Calculated properties

[DFT-PBE] BaZnPF (space group P4/nmm, no. 129): crystal density = 5.067 g/cm3, mean NN distance = 2.578 Å, lattice parameter a = 4.171 Å, lattice parameter c = 9.519 Å, mean distance d_avg of the 4 nearest atoms from the P site = 2.521 Å; vs measured: a = 4.156 Å (powder)
[DFT (LDA)] TaMnNiAl (space group F-43m, no. 216): crystal density = 10.57 g/cm3, mean NN distance = 2.541 Å, lattice parameter a = 5.868 Å, mean distance d_avg of the 8 nearest atoms from the Ni site = 2.541 Å
[DFT-PBE] body-centered tetragonal zinc oxide: crystal density = 5.202 g/cm3, mean NN distance = 1.971 Å, lattice parameter a = 5.623 Å, lattice parameter c = 3.287 Å, minimum nearest-neighbour distance for Zn = 1.971 Å; vs measured: ZnO (zincite, P63mc): density 5.68 g/cm³ (from specific gravity)
[DFT-PBEsol] tetragonal bismuth oxychloride (space group P4/nmm, no. 129): crystal density = 7.819 g/cm3, mean NN distance = 2.558 Å, lattice parameter a = 3.880 Å, lattice parameter c = 7.346 Å, mean distance d_avg of the 4 nearest atoms from the Bi site = 2.315 Å; vs measured: density 7.72 g/cm³ (288 K), a = 3.891, c = 7.369 Å (tetragonal)
[DFT-PBEsol] Pb3HgSnS5 (space group I4mm, no. 107): crystal density = 7.502 g/cm3, mean NN distance = 2.755 Å, lattice parameter a = 4.122 Å, lattice parameter c = 28.70 Å, mean distance d_avg of the 6 nearest atoms from the Hg site = 2.831 Å
[DFT-PBEsol] BaSrHf2O6 (space group Fm-3m): crystal density = 8.012 g/cm3, mean NN distance = 2.234 Å
[DFT-PBEsol] RuCu (space group P-6m2): crystal density = 10.80 g/cm3, mean NN distance = 2.606 Å, lattice parameter a = 2.606 Å, lattice parameter c = 4.302 Å, mean distance d_avg of the 12 nearest atoms from the Ru site = 2.616 Å
[rev-vdW-DF2] PdBi2S6 (space group C2/m): crystal density = 5.627 g/cm3, mean NN distance = 2.371 Å, lattice parameter a = 9.327 Å, length of lattice vector b = 4.556 Å, lattice parameter c = 10.13 Å, conventional unit cell angle β = 100.7 degrees
[rVV10] ordered HgS0.5Se0.5 (space group Amm2, no. 38): crystal density = 8.561 g/cm3, mean NN distance = 2.726 Å, lattice parameter a = 3.892 Å, length of lattice vector b = 3.796 Å, lattice parameter c = 13.45 Å, mean distance d_avg of the 5 nearest atoms from the Hg site = 2.842 Å
[DFT-PBEsol] SmCuSn (space group P63mc, no. 186): crystal density = 8.222 g/cm3, mean NN distance = 2.797 Å, lattice parameter a = 4.556 Å, lattice parameter c = 7.475 Å, mean distance d_avg of the 14 nearest atoms from the Sm site = 3.304 Å; vs measured: a = 4.551 Å (single crystal, single-crystal X-ray diffraction)
[DFT-PBEsol] CsCl-type cobalt monosilicide: crystal density = 6.921 g/cm3, mean NN distance = 2.385 Å, lattice parameter a = 2.754 Å, minimum nearest-neighbour distance for Co = 2.385 Å; vs measured: CoSi (P213): density 6.582 g/cm³ (X-ray)
[DFT-r2SCAN] ScYO3 (space group Cm, no. 8): crystal density = 4.455 g/cm3, mean NN distance = 2.101 Å, lattice parameter a = 12.42 Å, length of lattice vector b = 3.300 Å, lattice parameter c = 6.956 Å, conventional unit cell angle β = 108.0 degrees; vs measured: ScYO3 (perovskite, Pnma): density 4.931 g/cm³ (from unit-cell volume)
[DFT-PBE] Zr2Sn3Al3 (space group P-4m2): crystal density = 6.208 g/cm3, mean NN distance = 3.039 Å, lattice parameter a = 4.306 Å, lattice parameter c = 8.937 Å, mean distance d_avg of the 12 nearest atoms from the Sn site = 3.098 Å
[DFT-r2SCAN] GeNbCSn (space group P3m1, no. 156): crystal density = 6.621 g/cm3, mean NN distance = 2.223 Å, lattice parameter a = 3.384 Å, lattice parameter c = 7.494 Å, average first-shell bond length around the Nb site = 2.036 Å
[DFT-PBEsol] cubic perovskite CaNbO3 (space group Pm-3m, no. 221): crystal density = 4.765 g/cm3, mean NN distance = 2.155 Å, lattice parameter a = 3.981 Å, mean distance d_avg of the 12 nearest atoms from the Ca site = 2.815 Å
[DFT-PBE] SeMoO6 (space group P4/mmm): crystal density = 4.203 g/cm3, mean NN distance = 1.876 Å, lattice parameter a = 3.779 Å, lattice parameter c = 7.493 Å, mean distance d_avg of the 6 nearest atoms from the Se site = 1.878 Å
[DFT-PBE] ordered In0.2Al0.8As0.2Sb0.8 (space group R3m, no. 160): crystal density = 4.340 g/cm3, mean NN distance = 2.655 Å, lattice parameter a = 4.392 Å, lattice parameter c = 53.91 Å, mean distance d_avg of the 4 nearest atoms from the Al site = 2.669 Å
[DFT-r2SCAN] Zn3MoN4 (space group Pm, no. 6): crystal density = 5.808 g/cm3, mean NN distance = 1.883 Å
[DFT-PBEsol] In2Ga3AlAs6 (space group Cm, no. 8): crystal density = 5.171 g/cm3, mean NN distance = 2.481 Å, lattice parameter a = 15.22 Å, length of lattice vector b = 4.092 Å, lattice parameter c = 9.814 Å, conventional unit cell angle β = 105.8 degrees
[DFT-PBEsol] ordered InAs0.5P0.5 (space group P3m1, no. 156): crystal density = 5.196 g/cm3, mean NN distance = 2.578 Å, lattice parameter a = 4.231 Å, lattice parameter c = 20.75 Å, mean distance d_avg of the 4 nearest atoms from the In site = 2.592 Å
[DFT-PBEsol] rock-salt titanium carbide (space group Fm-3m, no. 225), [001] axis strained uniaxially by +1%: crystal density = 4.978 g/cm3, mean NN distance = 2.145 Å, minimum first-shell coordination distance d_min of Ti = 2.145 Å, distance from titanium to the furthest atom in its first coordination sphere = 2.170 Å, mean lateral strain ε_lat = -0.181 %; vs measured: unstrained TiC (face-centred cubic, Fm-3m): density 4.93 g/cm³ (298 K)
[DFT-PBEsol] PbInO3 (space group Pm-3m, no. 221): crystal density = 8.572 g/cm3, mean NN distance = 2.249 Å, lattice parameter a = 4.154 Å, mean distance d_avg of the 6 nearest atoms from the In site = 2.077 Å
[DFT-PBE] rock-salt ZrN (space group Fm-3m), -3% biaxial strain in the (001) plane: crystal density = 7.555 g/cm3, mean NN distance = 2.229 Å, minimum first-shell coordination distance d_min of Zr = 2.229 Å, distance from zirconium to the furthest atom in its first coordination sphere = 2.327 Å, relative change in the (001) interplanar spacing = 1.271 %; vs measured: unstrained ZrN (fcc, Fm-3m): density 7.32 g/cm³
[DFT-PBEsol] Pt2CdCoO4 (space group P2/m, no. 10): crystal density = 11.05 g/cm3, mean NN distance = 1.934 Å, lattice parameter a = 5.480 Å, length of lattice vector b = 2.855 Å, lattice parameter c = 6.332 Å, conventional unit cell angle β = 108.5 degrees